Benchmark for cubic Laves phase ThOs2

### Lattice constant a
| source | value | notes |
|---|---|---|
| PBEsol | 7.637 Å | calculated |
| r2SCAN | 7.694 Å | calculated |
| expt. | 7.704 Å | MgCu2 type |
| expt. | 7.705 Å | MgCu2 type |
| expt. | 7.703 Å | diffraction |
| expt. | 7.715 Å | diffraction |

### Volume
| source | value | notes |
|---|---|---|
| PBE | 19.19 Å³/atom | calculated |
| PET-OMat-S (machine-learned potential) | 19.26 Å³/atom | calculated |
| PBEsol | 18.56 Å³/atom | calculated |
| r2SCAN | 18.98 Å³/atom | calculated |
| expt. | 19.04 Å³/atom | diffraction |
| expt. | 19.13 Å³/atom | diffraction |